First-principles data

compound, symmetry, case, method, remark, result, lab value
tetragonal Bi₂O₂Se, I4/mmm, "Bi-site Nb, substitution level 1/10", DFT-PBEsol, "doubtful: the moment doesn't fit the electron count, so bands are partly filled on this k-mesh", net spin magnetic moment per cell 1.203 Bohr magnetons; largest atomic spin magnetic moment 0.483 Bohr magnetons, -
Ag3Zn4Al4, P-1, "(100) surface, 14.1 Å film", r2SCAN+SOC, -, vacuum work function 4.40 eV, -
hexagonal Cu₃Mg₃Ca, P6₃/m, "(0001)-oriented surface, 4.2 Å thick layer", HSE03, -, vacuum work function 2.82 eV, -
hexagonal GaPt₂Mg₄Si, P-6m2, -, v2-sregTM, -, density of states N(E) averaged over approximately E_F ± 0.2 eV 0.163 states/eV per atom, -
orthorhombic ordered Mo₀.₇₅W₀.₂₅O₂F₂, Imm2, -, r2SCAN+rVV10, -, "energy of mixing ΔE_mix (reference states: WO₂F₂ and MoO₂F₂, both in space group Cmcm) 3.497 meV per atom", -
monoclinic Sn₂Ge₃Si₇, Pm, "neutral Ge-on-Si antisite defect (site 4 of 7), 24-atom host supercell", DFT-r2SCAN, -, average outward movement of the atoms coordinating the defect site 0.036 Å; maximum atomic displacement in the host lattice 0.040 Å, -
monoclinic HgCu₂GeS₃Te, Cm, "Te-site Sb, substitution level 1/4", DFT-PBEsol, doubtful, net spin magnetic moment per cell 0.198 Bohr magnetons; largest atomic spin magnetic moment 0.029 Bohr magnetons, -
monoclinic SnTl₂HgI₄, C2/m, "(010)-oriented surface, 7.0 Å thick layer", DFT-PBEsol, -, E_vac − E_VBM 5.26 eV, -
monoclinic Nb₂Ta₂Ti₂C₃, C2/m, "(001)-oriented surface, 21.7 Å thick layer", DFT-r2SCAN, -, density of states N(E) averaged over approximately E_F ± 0.2 eV 0.539 states/eV per atom, -
cubic PdPtCa₂, Fm-3m, "(110)-oriented surface, 4.9 Å thick layer", DFT-r2SCAN, -, density of states N(E) averaged over approximately E_F ± 0.2 eV 0.367 states/eV per atom, -
rhombohedral BiRbF₆, R-3, "(11-20)-oriented surface, 15.7 Å thick layer", DFT-r2SCAN, -, E_vac − E_VBM 10.21 eV, -
orthorhombic InAuSr, Pnma, "(010)-oriented surface, 4.7 Å thick layer", DFT-HSE06, doubtful: it includes the strain energy of another functional's geometry, surface energy σ 0.70 J/m2, -
tetragonal AuCuRb₂Cl₆, I4/mmm, "(100)-oriented surface, 10.5 Å thick layer", r2SCAN+D3(BJ), -, calculated VBM–CBM gap 0.46 eV, -
monoclinic AlNi₂Pt₆, C2/m, "(001)-oriented surface, 7.7 Å thick layer", DFT-PBEsol, -, density of states N(E) averaged over approximately E_F ± 0.2 eV 1.344 states/eV per atom; largest atomic spin magnetic moment 0.000 Bohr magnetons; spin polarisation near the Fermi level -13.56 %, -
rhombohedral GaAg₃Y₄, R-3m, "neutral vacant Y site (next to 7 Ag and 1 Ga), 32-atom host supercell", DFT-r2SCAN, -, density of states N(E) averaged over approximately E_F ± 0.4 eV 0.692 states/eV per atom, -
MgHg2Te3, Imm2, "(010) surface, 13.8 Å film", DFT (LDA), doubtful: it includes the strain energy of another functional's geometry, surface energy σ 0.25 J/m2, -
tetragonal Ge₄Si₃, I-4m2, "neutral Ge-on-Si antisite defect (site 2 of 3), 70-atom host supercell", DFT (LDA), -, calculated largest energy gap near the Fermi level 0.263 eV; calculated highest occupied to lowest unoccupied eigenvalue gap 0.263 eV, -
BaSrPd2P2, P-3m1, "As substituting for P, 1 in 8", MS2, -, density of states N(E) averaged over approximately E_F ± 0.4 eV 0.492 states/eV per atom, -
orthorhombic Ga₃Ba₂Si, Fmmm, "neutral vacant Ga site (site 1 of 2), 24-atom supercell, elemental reference states", SCAN+rVV10, doubtful: it includes the strain energy of another functional's geometry, E_form 1.98 eV, -
kesterite SnZnCu₂Se₄, I-4, -, v2-sregTM, -, calculated largest energy gap near the Fermi level 0.202 eV; calculated highest occupied to lowest unoccupied eigenvalue gap 0.015 eV, band gap = 1.0 eV
hexagonal Rh₆ZrGe₄, P-6m2, "neutral Zr-on-Ge antisite defect (9-fold site), 33-atom host supercell", DFT-HSE06, -, density of states N(E) averaged over approximately E_F ± 0.4 eV 0.347 states/eV per atom, -
monoclinic NiGeP₃, Cc, "neutral interstitial B atom, 30-atom supercell, elemental reference states", DFT (LDA), doubtful: it includes the strain energy of another functional's geometry, E_form 2.03 eV, -
monoclinic Bi₂MnMgS₄Br₂, C2/m, "(010)-oriented surface, 7.8 Å thick layer", DFT-PBEsol, not the ground state, largest atomic spin magnetic moment 4.211 Bohr magnetons, -
orthorhombic GaZr₃N, Cmcm, "N-site C, substitution level 1/6", MACE-MPA-0 (machine-learned potential), -, substitutional energy 1.73 eV, -